monoclinic indium aluminum gallium sulfide (In₂AlGaS₄) (space group Cm, monoclinic)
functional: r²SCAN
lowest zone-center optical phonon frequency (negative if imaginary): 34.75 cm⁻¹
mean clamped-ion dielectric constant: 7.756
mean long-wavelength refractive index: 2.785

tetragonal yttrium nitride (Y₄N₃) (space group I4/mmm, tetragonal)
functional: PBEsol
N(E) within ~0.2 eV of EF: 0.347 states/eV per atom

CsCl3 (space group R-3m)
functional: LDA
C13: 1.88 GPa
C33: 68.48 GPa
C44: 3.92 GPa
Poisson's ratio (Voigt–Reuss–Hill average): 0.310
longitudinal sound speed in the polycrystalline material: 3.030 km s⁻¹
polycrystalline transverse sound velocity: 1.591 km s⁻¹

monoclinic CsRbAs₂F₈ (space group C2, monoclinic)
functional: LDA
formation energy per atom: -2.6 eV atom⁻¹

monoclinic ordered Mg₀.₂Zn₀.₈O (space group C2/m, monoclinic)
functional: MACE-MPA-0 (machine-learned potential)
lowest zone-center optical phonon frequency (negative if imaginary): 119.4 cm⁻¹

monoclinic Y₂CoAl₃ intermetallic (space group Cm, monoclinic)
functional: PBEsol
theoretical E_gap: 0.0 eV

orthorhombic TaVCN (space group Imm2, orthorhombic)
functional: PBEsol
lowest zone-center optical phonon frequency (negative if imaginary): 185.8 cm⁻¹
electron-phonon coupling constant λ: 0.635
electron mean free path λ (300 K): 2.645 nm

tetragonal EuCuSF (space group P4/nmm, tetragonal)
functional: r²SCAN
volume per atom: 16 A^3/atom
observed: volume 16.85 Å³/atom (diffraction)

rhombohedral Zr₂VMo intermetallic (space group R3̄m, rhombohedral)
functional: rev-vdW-DF2
theoretical E_gap: 0.0 eV

rhombohedral Na₂IrNi intermetallic (space group R3m, rhombohedral)
functional: optB88-vdW
remark: doubtful: it includes the strain energy of another functional's geometry
formation energy per atom: 0.3 eV atom⁻¹

tetragonal Nb₂MoZn intermetallic (space group P4/mmm, tetragonal), -0.75% uniaxial strain along [110]
functional: HSE06
N(E) within ~0.2 eV of EF: 0.313 states/eV per atom
energy relative to the unstrained structure: 0.591 meV per atom
uniaxial normal stress (compression negative): -1.657 GPa

cubic ZrCr₂ intermetallic (space group Fd3̄m, cubic), on the lattice of NbCr2
functional: OFR2
net spin moment: 0.0 Bohr magnetons per atom

monoclinic GaPS₂Se₂ (space group C2, monoclinic)
functional: WC
CBM effective mass: 0.62 m₀

orthorhombic lutetium ruthenium phosphide (Lu₂RuP) (space group Amm2, orthorhombic)
functional: HSEsol
theoretical E_gap: 0.0 eV

hexagonal lanthanum gallium germanide (LaGaGe) (space group P6/mmm, hexagonal)
functional: MACE-MPA-0 (machine-learned potential)
volume per atom: 24 A^3/atom

cubic Fr₂AgAsCl₆ (space group Fm3̄m, cubic), +2.4% biaxial strain in the (001) plane, other dimensions held
functional: HSE06
theoretical E_gap: 2.2 eV

orthorhombic CdMg₄S₂Se₃ (space group Imm2, orthorhombic)
functional: r²SCAN
remark: doubtful
hole effective mass mh* harmonically averaged over directions: 0.721 m₀

rhombohedral BaRhAl₂ intermetallic (space group R3̄m, rhombohedral)
functional: r²SCAN
remark: doubtful
intraband plasma energy for polarisation parallel to the basal plane: 5.819 eV
unscreened plasma frequency along c: 1.918 eV

trigonal Ga₃AlAs₂Sb₂ (space group P3m1, trigonal)
functional: PET-OMat-S (machine-learned potential)
remark: without LO-TO splitting
maximum zone-center phonon frequency (no LO-TO splitting): 336 cm⁻¹

cubic ScCo₂Pb intermetallic (space group Fm3̄m, cubic)
functional: r²SCAN
N(E) within ~0.2 eV of EF: 0.748 states/eV per atom
Fermi-surface average of vF: 3.070 10⁵ m/s
near-EF spin polarization: -35.54 %
G_VRH: 66.81 GPa
Young's modulus (Voigt–Reuss–Hill average): 165.1 GPa
C11: 173.1 GPa

cubic TiAuZn₂ intermetallic (space group Fm3̄m, cubic)
functional: SCAN+rVV10
formation energy per atom: -0.3 eV atom⁻¹

tetragonal Ba₂ZnTe₂F₂ (space group P4̄m2, tetragonal), +2.25% shear strain between [001] and [100]
functional: PBEsol
remark: without LO-TO splitting
maximum zone-center phonon frequency (no LO-TO splitting): 256 cm⁻¹

tetragonal tin mercury selenide (SnHg₄Se₅) (space group I4̄, tetragonal), on the lattice of SnCd4Se5
functional: HSE06
remark: without LO-TO splitting
maximum zone-center phonon frequency (no LO-TO splitting): 170 cm⁻¹

triclinic Rb₂Sb₂STe₃ (space group P1, triclinic)
functional: AM05
volume per atom: 41 A^3/atom

TaNb5Ru2 (space group I4/mmm)
functional: HISS
volume per atom: 17 A^3/atom

monoclinic potassium rubidium thallium oxide (KRbTl₂O₂) (space group Cm, monoclinic)
functional: PBEsol
CBM effective mass: 0.39 m₀

monoclinic ordered Sn₀.₅Si₂.₅N₄ (space group Pm, monoclinic)
functional: HSE06
theoretical Eg (direct): 4.696 eV

tetragonal calcium iridium manganese silicide (CaIrMnSi₂) (space group I4̄m2, tetragonal)
functional: HSE06
theoretical E_gap: 0.0 eV

rhombohedral CsClI₆ (space group R3̄m, rhombohedral)
functional: LDA
G_VRH: 6.49 GPa
Young's modulus (Voigt–Reuss–Hill average): 17.05 GPa
Poisson's ratio (Voigt–Reuss–Hill average): 0.314
longitudinal sound speed in the polycrystalline material: 2.269 km s⁻¹
polycrystalline transverse sound velocity: 1.181 km s⁻¹

monoclinic osmium sulfide (Os₂S₅) (space group C2/m, monoclinic)
functional: r²SCAN
remark: doubtful
N(E) within ~0.2 eV of EF: 0.339 states/eV per atom

tetragonal barium sulfide (BaS₃) (space group P4̄2₁m, tetragonal)
functional: HISS
theoretical E_gap: 2.9 eV
observed: BaS3 (P-421m): band gap 2.51 eV (nanostructure, diffuse reflectance)

trigonal In₂AlP₂As (space group P3m1, trigonal)
functional: GFN1-xTB (tight binding)
G_VRH: 21.59 GPa
Young's modulus (Voigt–Reuss–Hill average): 58.24 GPa
C11: 101.5 GPa
C12: 53.07 GPa
C13: 44.36 GPa
C33: 92.28 GPa